1. stannite-type CuMn2InSe4 [I-42m, No. 121]: DFT (LDA) calculated energy band gap 0.66 eV
2. BaAgAuTe2 [Cmme]: PET-OMAD-S (machine-learned potential) frequency of the lowest Γ-point optical mode (negative values denote imaginary frequencies) -38.37 cm^-1
3. YCoZnAl2 [I4mm, No. 107]: hybrid DFT (HSE06) bulk modulus B_0 94 GPa
4. MgCdZnO3 [R3m, No. 160]: hybrid DFT (HSE06) calculated E_g^dir 2.072 eV
5. Y2SnAlC [P4/mmm, No. 123]: hybrid DFT (HSE06) calculated energy band gap 0.00 eV
6. MoAu3 [R-3m, No. 166], on the lattice of MoPd3: DFT (PBEsol) DOS near E_F (about ±0.2 eV) 0.589 states/eV per atom, mean Fermi speed 5.725 10⁵ m/s
7. Fe2Ga2S5 [P-3m1, No. 164], +2.4% uniaxial strain along [11-20], other dimensions held: DFT (r2SCAN) (remark: not the ground state) maximum atom-resolved spin moment 3.538 μ_B
8. Cu2GeS3 [Cmc21]: hybrid DFT (HSE06) calculated energy band gap 1.56 eV [measured: Cu2GeS3 (Cc): band gap 1.59 eV (exciton photoluminescence)]
9. InSnSb2 [Cmmm, No. 65]: HISS DOS near E_F (about ±0.2 eV) 0.506 states/eV per atom, mean Fermi speed 8.480 10⁵ m/s
10. SrFeCoSi2 [F222]: DFT (PBEsol) V/N 16.1 A^3/atom
11. Ca2ZnNiRu [Cm, No. 8]: PET-OMat-S (machine-learned potential) highest phonon frequency at q = 0 for the cell used in the calculation 234.0 cm^-1, excess enthalpy over a mechanical mixture of Immm Ca2ZnNi2 and Immm Ca2ZnRu2 42.2 meV atom⁻¹
12. HfTi2SiO8 [Cmm2, No. 35]: HLE17 (remark: doubtful) electron band mass 2.00 m_e
13. rock-salt BP: hybrid DFT (HSE06) V/N 9.9 A^3/atom [measured: BP (F-43m): volume 11.77 Å³/atom (diffraction)]
14. SrMgSi [P4_2/mmc, No. 131]: rSCAN DOS near E_F (about ±0.2 eV) 0.172 states/eV per atom
15. La4C4SO3 [Cm]: r2SCAN+D3(BJ) calculated energy band gap 2.86 eV
16. Ca2SrCl6 [P-62m, No. 189]: DFT (PBEsol) (remark: doubtful) reciprocal of the direction-averaged inverse hole effective mass 1.013 m_e
17. ordered Ba0.5Sr0.5Si4O9 [P312, No. 149]: DFT (PBEsol) electron band mass 0.51 m_e
18. BaLa2Se3 [P-3m1]: hybrid DFT (HSE06) frequency of the lowest Γ-point optical mode (negative values denote imaginary frequencies) 71.18 cm^-1
19. SrSc2ZrO6 [P-3m1, No. 164]: hybrid DFT (HSE06) calculated energy band gap 4.79 eV
20. Sc5Al2N7 [R-3m, No. 166], +0.5% biaxial strain in the (0001) plane: DFT (PBEsol) frequency of the lowest Γ-point optical mode (negative values denote imaginary frequencies) 91.61 cm^-1, orientation-averaged phonon thermal conductivity at 300 K 19.15 W/(m K), phonon thermal conductivity perpendicular to the c-axis at 300 K 19.39 W/(m K), lattice thermal conductivity parallel to c (300 K) 18.66 W/(m K), Tr(κ_L)/3 at 300 K with zero isotopic mass variance 19.15 W/(m K)
21. PbCd3TeSSe2 [Cm, No. 8]: hybrid DFT (HSE06) calculated energy band gap 1.99 eV
22. LaAuCuGa [R3m, No. 160]: vdW-DF-cx V/N 20.5 A^3/atom
23. 1T-PdSe2 [P-3m1, No. 164]: vdW-DF-C09 DOS near E_F (about ±0.2 eV) 0.428 states/eV per atom, mean Fermi speed 5.713 10⁵ m/s
24. Pb4CdSTe4 [R3m], +2.4% shear strain between [11-20] and [1-100]: PET-OMat-S (machine-learned potential) (remark: without LO-TO splitting) highest optical phonon frequency at Γ 186 cm^-1
25. SnPbGe7Si [Cm, No. 8]: DFT (r2SCAN) heat of formation 0.09 eV per atom
26. ZrV2B2 [I4/mmm, No. 139]: LDA (VWN) DOS near E_F (about ±0.2 eV) 0.524 states/eV per atom
27. InGa3PSb3 [P3m1], -1% uniaxial strain along [0001]: DFT (r2SCAN) average lateral strain 0.195 %
28. zinc-blende MgS: DFT (r2SCAN) polycrystalline shear modulus in the Voigt-Reuss-Hill approximation 21.55 GPa, VRH Young's modulus 57.84 GPa, elastic constant C11 76.53 GPa, elastic constant C12 53.34 GPa, elastic constant C44 32.59 GPa
29. Ga3AlPAs3 [Pmm2]: DFT (PBEsol) (remark: doubtful) mean clamped-ion dielectric constant 11.89, n_avg (long-wavelength limit, mean over directions) 3.448
30. SrPd3Au2 [Cmmm, No. 65]: r2SCAN+SOC (remark: doubtful: the average over energy may be far from the value at the Fermi level itself, and can even change the other way) DOS near E_F (about ±0.4 eV) 0.568 states/eV per atom
31. VIrRh2 [P4/mmm, No. 123]: PET-OMAD-S (machine-learned potential) V/N 13.4 A^3/atom
32. NaLiTeO4 [I-4, No. 82], +2.4% uniaxial strain along [110]: DFT (r2SCAN) V/N 16.1 A^3/atom